DFT results

Calculations on Ta2NbN3 (P-6) with MACE-MPA-0 (machine-learned potential) yield a compression modulus of 362 GPa.
With EAM (force field), we obtain for PtCuAl4 (P4/mmm) (at 4 GPa) a cell volume per atom of 16.5 Å³/atom.
With DFT (PBE), we obtain for MgZnSi2O6 (C2/c) (+2.25% shear strain between [100] and [010]) (remark: doubtful: the cell may not be fully relaxed) a calculated band-gap energy of 4.13 eV.
Calculations on Y2TaNbO8 (C2) (+1.2% biaxial strain in the (010) plane) with SevenNet-l3i5 (machine-learned potential) yield an elastic strain energy of 3.301 meV per atom and an avg. in-plane stress (+ = tension) of 3.445 GPa.
With DFT (PBEsol), we obtain for cubic perovskite rubidium lead triiodide (remark: without LO-TO splitting) a highest Γ-point phonon frequency of 79 cm⁻¹.
With vdW-DF-cx, we obtain for AlYO3 (P3m1) (at 2 GPa) (remark: without LO-TO splitting) a highest Γ-point phonon frequency of 698 cm⁻¹.
With WC, we obtain for HfSnGeSi3N8 (Pm) (at 4.5 GPa) (remark: doubtful) a harmonic average of the effective mass of holes over crystal directions of 1.461 mₑ.
Calculations on w-BN (P63mc) with optB88-vdW yield a Debye temperature derived from elastic moduli of 1898 K. Experimentally, BN (P63mc) has a Debye temperature of 1460 K (w-BN (wurtzite)).
Calculations on gallium(III) phosphide (R-3m) with DFT (r2SCAN) yield a calculated band-gap energy of 1.05 eV. Experimentally, GaP (F-43m) has a band gap of 2.26 eV (300 K).
With rev-vdW-DF2, we obtain for phosphorus(V) fluoride (P63/mmc) (on the lattice of AsF5) a CBM effective mass of 0.74 mₑ.
Calculations on TiPtNi2Si4 (Pm) with DFT (LDA) yield a density of states within about 0.2 eV of the Fermi energy of 0.447 states/eV per atom.
Calculations on NiAgAl2 (R3m) with PET-OMat-S (machine-learned potential) (remark: without LO-TO splitting) yield a highest Γ-point phonon frequency of 345 cm⁻¹.
With DFT (r2SCAN), we obtain for 15R-silicon carbide (-0.5% biaxial strain in the (0001) plane) a static εr of 9.9. Experimentally, unstrained SiC (15R, R3m) has a static permittivity of 9.66 (in the basal plane, 300 K).
With PET-OMat-S (machine-learned potential), we obtain for Be2BVO6 (R3) a C44 of 13.23 GPa and a Poisson's ratio (Voigt–Reuss–Hill average) of 0.215.
With LAK, we obtain for InGaAl2Sb4 (P1) (P1 order with 50% unlike pairs) (remark: doubtful: it includes the strain energy of another functional's geometry) an energy per atom referenced to the Cm-ordered phase with 46% unlike pairs of 0.136 meV per atom.
With MACE-MPA-0 (machine-learned potential), we obtain for ZrSiC2 (P3m1) (P3m1 order with 12% unlike pairs) a relative energy E_rel (reference: P63mc ordering) of -209.3 meV per atom.
With PET-MAD-S 1.6 (machine-learned potential), we obtain for Pb9Si7 (Cm) a heat of formation of 0.39 eV per atom.
With DFT (PBE), we obtain for BST50 (Fm-3m) a cell length a of 7.979 angstrom, a calculated density of 5.449 g cm⁻³, an average distance from each atom to its closest neighbor of 2.160 angstrom, a shortest Ba nearest-neighbour distance of 2.821 angstrom and a longest Ba bond length in the first coordination shell of 2.821 angstrom.
Calculations on NaLaZr2O6 (P4/mmm) (at 6 GPa) with HSE06@PBE yield a calculated band-gap energy of 5.06 eV.
Calculations on WMo3Se2Te6 (Imm2) (+0.75% shear strain between [001] and [100]) with PBE0 (remark: doubtful: the k-points may have missed a band edge, or a crossing of bands) yield a calculated minimum direct energy gap of 1.697 eV.
Calculations on Rb2VF5 (Cmcm) with PBE+U yield a largest single-site spin moment (m_max) of 1.890 Bohr magnetons.
With DFT (PBE), we obtain for HfZr4C2N3 (Cm) (-0.8% biaxial strain in the (001) plane) a cell length a of 10.78 angstrom, a b of 3.250 angstrom, a unit-cell edge length c of 8.045 angstrom, a calculated density of 8.238 g cm⁻³, an average distance from each atom to its closest neighbor of 2.288 angstrom and a shortest C nearest-neighbour distance of 2.269 angstrom.
Calculations on MoIrO6 (P4/mmm) (at 5 GPa) with DFT (PBE) yield a cell length a of 3.765 angstrom, a unit-cell edge length c of 7.538 angstrom, a calculated density of 5.970 g cm⁻³, an average distance from each atom to its closest neighbor of 1.879 angstrom, a shortest Mo nearest-neighbour distance of 1.873 angstrom and a longest Mo bond length in the first coordination shell of 1.882 angstrom.
With SevenNet-l3i5 (machine-learned potential), we obtain for Au10CdSn (C2) (+0.75% biaxial strain in the (001) plane) a cell volume per atom of 18.9 Å³/atom.
Calculations on NaLiNb2O6 (R3) (-2.4% uniaxial strain along [0001], other dimensions held) with WC yield a calculated band-gap energy of 3.25 eV.
Calculations on CoFe (Cmm2) (+1.5% biaxial strain in the (010) plane) with WC yield a magnetic moment per atom of 2.15 μ_B/atom. As measured, unstrained CoFe (Pm-3m) has a saturation moment per atom of 2.5 μB (0 K).
With DFT (PBEsol), we obtain for Cr3AgN (P-4m2) a cell volume per atom of 11.8 Å³/atom.
Calculations on a sheet of HfTiS6 with DFT (PBEsol) (remark: doubtful) yield an ionization potential (IP) of 5.75 eV.
With PBE+D3(BJ), we obtain for Mo3WS8 (Imm2) (+1.5% uniaxial strain along [100], other dimensions held) an average distance from each atom to its closest neighbor of 2.399 angstrom, a shortest W nearest-neighbour distance of 2.397 angstrom and a longest W bond length in the first coordination shell of 2.413 angstrom.
With DFT (LDA), we obtain for Li3Ga (Fm-3m) (remark: without LO-TO splitting) a highest Γ-point phonon frequency of 404 cm⁻¹.
With DFT (PBE), we obtain for Sr2RuPbO6 (I4/m) (on the lattice of Sr2RuSnO6) a total DOS at the Fermi energy of 0.269 states/eV per atom, a spin polarization near the Fermi level of -88.36 % and a largest single-site spin moment (m_max) of 1.532 Bohr magnetons.
Calculations on Hg2SeTe (R-3m) with DFT (PBE) yield a cell length a of 4.216 angstrom, a unit-cell edge length c of 20.80 angstrom, a calculated density of 9.457 g cm⁻³ and an average distance from each atom to its closest neighbor of 2.961 angstrom.